DFT results

ScNi2Al (space group P4/mmm) | PBEsol | θD from the mean sound velocity: 397.6 K
Ag2ZnSiSTe3 (space group Cm) | HSE06 | mass per unit volume: 5.435 g cm⁻³ | average nearest-neighbor distance: 2.434 angstrom | a-axis length: 8.232 angstrom | b-axis lattice constant: 8.457 angstrom | c-axis length: 7.529 angstrom | β (conventional cell): 122.4 deg
WMo2Cr (space group F-43m), -2.25% biaxial strain in the (001) plane | LAK | calculated energy band gap: 0.00 eV
Ta3Cu (space group Pm-3n) | EAM (force field) | polycrystalline longitudinal sound velocity: 3.408 km/s | transverse acoustic velocity vT in polycrystalline form: 1.543 km/s | θD from the mean sound velocity: 201.8 K
Ta2NbAsP2 (space group Amm2), ε_[001] = -3%, uniaxial | rev-vdW-DF2 | V/N: 16.3 Å3/atom
LaRuSn3 (space group I4mm) | rMS-RPBEl | electronic DOS in a window of about ±0.2 eV centered on the Fermi energy: 0.403 states/eV per atom
YClBr2 (space group C2/m), ε_biax = +2.25% in the (001) plane, all other strains zero | LDA (remark: without LO-TO splitting) | maximum zone-center phonon frequency (no LO-TO splitting): 263 1/cm
TaNbTi (space group Imma) | r²SCAN (remark: without LO-TO splitting) | maximum zone-center phonon frequency (no LO-TO splitting): 360 1/cm
CaSc2Ni3 (space group P4/mmm) | r²SCAN | V/N: 16.9 Å3/atom
CuAu-ordered AISe (space group P-4m2) | HISS | V/N: 27.8 Å3/atom [measured: AgInSe2 (I-42d): volume 27.27 Å³/atom (diffraction)]
hexagonal gadolinium sesquioxide (space group P-3m1), ε_biax = -1.2% in the (10-10) plane | rigid-ion Morse (force field) | strain energy: -0.920 meV per atom | average of the two in-plane principal stresses (tension taken as positive): 0.816 GPa
KBi2NbO6 (space group C2/m) | MGGAC | electron effective mass: 1.92 m_0